Simulation summary

According to r²SCAN, Pa4HfV4Si3O28 (space group R3, no. 146) has a magnetization M of 0.00 μ_B/atom. At the band alignment (HSE06, as a correction to r2SCAN+rVV10) level, the (001) surface of Mg4CdTe5 (space group P21) (against: water) (remark: about 0.4 eV more on a face of like energy) shows a VBM offset below the O₂/H₂O redox level at pH 7 (HSE06) of 0.96 eV. At the r2SCAN+rVV10 level, Bi6Nb5Se16 (bismuth niobium selenide) (space group Cm, no. 8) shows a calculated density of 7.76 g/cm3, a decomposition energy (negative if stable) of 23 meV per atom, a cohesive energy of the solid of 4.12 eV per atom and a density of states at the Fermi level of 0.42 per eV per atom. According to r²SCAN, Ti2MoReRh2C3 (space group P6_3mc, no. 186) has a magnetization M of 0.00 μ_B/atom. At the r²SCAN level, the (100) surface of Mg4TiPd5 (space group Cmmm) shows a workfunction of 4.20 eV. According to HSE06, Ca3Cu12MgO16 (space group Fm-3) has a magnetization M of 0.00 μ_B/atom. According to HSE06, ordered Hg0.25Cd0.5Zn0.25O (space group P1, no. 1) has a calculated band gap E_g of 1.44 eV. In the lab, SrGe (Cmcm) shows a volume of 28.46 Å³/atom (diffraction). At the PBEsol level, strontium monogermanide (space group P2_12_12_1, no. 19) shows a cell volume per atom of 27.6 Å³ per atom. At the r²SCAN level, BaAc2O4 (barium actinium oxide) (space group Cmcm, no. 63) shows a cell volume per atom of 20.0 Å³ per atom. According to r2SCAN+rVV10, Cs8(SH)4(SeH)3F (space group Pm) has a calculated density of 3.89 g/cm3, a decomposition energy (negative if stable) of 32 meV per atom and a cohesive energy of the solid of 2.99 eV per atom. At the RPBE level, the (0001) face of Th3Ni13B2 (thorium nickel boride) (space group P6/mmm, no. 191) shows a N adsorption energy (RPBE) of -0.41 eV. According to HSE06, Mg4In4SiTe12 (space group I-4, no. 82) has a calculated band gap E_g of 1.62 eV. According to HSE06, GaB2N3 (space group Cmc2_1, no. 36) has a calculated smallest direct gap of 6.65 eV, a calculated fundamental gap including spin–orbit effects of 6.55 eV, a calculated density of 5.04 g/cm3 and a decomposition energy (negative if stable) of 204 meV per atom. According to r2SCAN+rVV10, PtSn2Se2 (space group P21/c) (no spin) has a cell volume per atom of 24.2 Å³ per atom. According to r²SCAN, Ca3Y2Si3O12 (space group Ia-3d, no. 230) has a B_0 of 127 GPa. In experiments on BAs (F-43m), the volume is 13.63 Å³/atom (diffraction). According to HSE06+D3, BAs (space group P63mc) has a cell volume per atom of 13.2 Å³ per atom. At the G0W0@r2SCAN level, α-aluminium oxide shows a calculated lowest direct G₀W₀ quasiparticle gap including SOC of 9.64 eV and a calculated direct QP gap minus fundamental QP gap (G_0W_0, SOC included) of 0.00 eV. At the the study of doping limits (r2SCAN+rVV10, against HSE06's band edges) level, ordered Sn0.1Ge0.9 (space group P-1, no. 2) shows an n-type doping limit (E_CBM − E_F) of -0.55 eV and a VBM-referenced Fermi energy at the hole-doping limit of -1.60 eV. According to HSE06, parawollastonite (monocalcium silicate) (space group P2_1/c, no. 14) has a calculated smallest direct gap of 6.73 eV. At the HSE06 level, LiAgHgGeSe4 (space group I-4, no. 82) shows a calculated smallest direct gap of 1.33 eV. According to HSE06, zinc metagermanate (space group C2/c, no. 15) has a calculated band gap E_g of 4.31 eV. According to r²SCAN, Li4YMgN3 (space group C222) has a formation energy per atom of -0.79 eV per atom. When SrO (Fm-3m) is measured, the band gap is 5.8 eV. According to HSE06, strontia (space group P6_3/mmc, no. 194) has a calculated band gap E_g of 4.67 eV. According to r²SCAN, the (131) face of Cu3NiO6 (copper nickel oxide) (space group Cmmm, no. 65) has an E_surf of 1.13 J m-2.